Computed values

r²SCAN predicts that Ca$_2$Sn$_3$O$_8$ (C2/m) has an electronic permittivity by r2SCAN of 3.44.

r²SCAN gives CdSc2Se4 (Fd-3m) an electronic permittivity by r2SCAN of 7.58.

r²SCAN gives monoclinic hafnia (P2$_1$/c) an electronic permittivity by r2SCAN of 4.54. In experiments on HfO2 (phase not stated), the electronic permittivity is 4 (from refractive index squared).

r²SCAN predicts that Y2BeO4 (Pnma) has an electronic permittivity by r2SCAN of 3.53.

r²SCAN gives cadmium metaniobate (CdNb$_2$O$_6$) (Pbcn) an electronic permittivity by r2SCAN of 4.85.

r²SCAN gives Mg$_2$HgTe$_3$ (Imm2) an electronic permittivity by r2SCAN of 6.60.

r²SCAN predicts that RbLaSi(CN$_2$)$_4$ (I$\bar{4}$) has an electronic permittivity by r2SCAN of 3.13.

r²SCAN gives potassium heptafluoroprotactinate(V) (K$_2$PaF$_7$) (C2/c) an electronic permittivity by r2SCAN of 2.40.

r²SCAN gives ordoñezite (zinc antimonate) an electronic permittivity by r2SCAN of 4.21.

r²SCAN predicts that Ca5Si2N6 (C2/m) has an electronic permittivity by r2SCAN of 4.73.

r²SCAN gives GaGeI (Cmcm) an electronic permittivity by r2SCAN of 9.31.

r²SCAN gives Ga$_2$SiTe (I$\bar{4}$2d) an electronic permittivity by r2SCAN of 12.21.

r²SCAN gives tetragonal ZrOS (P4/nmm) an electronic permittivity by r2SCAN of 9.22.

r²SCAN gives Rb2SiAs2 (Ibam) an electronic permittivity by r2SCAN of 5.44.

r²SCAN gives orthorhombic perovskite yttrium indium oxide an electronic permittivity by r2SCAN of 4.22.

r²SCAN gives ordered Sb$_2$Te$_{1.5}$Se$_{1.5}$ (Cm) an electronic permittivity by r2SCAN of 28.07.

r²SCAN gives MgAl$_2$GeN$_4$ (Pmn2$_1$) an electronic permittivity by r2SCAN of 4.41.

r²SCAN predicts that zircon scandium vanadate has an electronic permittivity by r2SCAN of 4.68.

r²SCAN predicts that CBTS (BaCu$_2$SnS$_4$) (P3$_1$21) has an electronic permittivity by r2SCAN of 7.83. When BaCu2SnS4 (trigonal P31) is measured, the electronic permittivity is 4.8 (film, spectroscopic ellipsometry).

r²SCAN gives Li$_2$SnSe$_3$ (Cc) an electronic permittivity by r2SCAN of 5.20.

r²SCAN gives KNO2 (P21/c) an electronic permittivity by r2SCAN of 2.08.

r²SCAN predicts that HgZn$_2$Te$_3$ (Cc) has an electronic permittivity by r2SCAN of 9.30.

r²SCAN predicts that kyawthuite (BiSbO4) (C2/c) has an electronic permittivity by r2SCAN of 5.00.

r²SCAN predicts that Li$_4$ZnTeO$_6$ (C2) has an electronic permittivity by r2SCAN of 3.32.

r²SCAN predicts that Ti$_3$GeO$_8$ (C222) has an electronic permittivity by r2SCAN of 5.42.

r²SCAN gives CsSnS$_3$ (P$\bar{1}$) an electronic permittivity by r2SCAN of 4.19.

r²SCAN gives CaBi4O9 (Cmc21) an electronic permittivity by r2SCAN of 6.20.

r²SCAN gives Ag2SiO3 (P212121) an electronic permittivity by r2SCAN of 4.34.

r²SCAN predicts that K$_2$BaO$_2$ (P$\bar{3}$m1) has an electronic permittivity by r2SCAN of 3.33.

r²SCAN predicts that stannite CuZn$_2$InSe$_4$ has an electronic permittivity by r2SCAN of 8.03.

r²SCAN gives Cu$_2$CdSiTe$_2$S$_2$ (C2) an electronic permittivity by r2SCAN of 8.74.

r²SCAN gives Mg$_2$ZnBN$_3$ (P6$_3$/mmc) an electronic permittivity by r2SCAN of 4.39.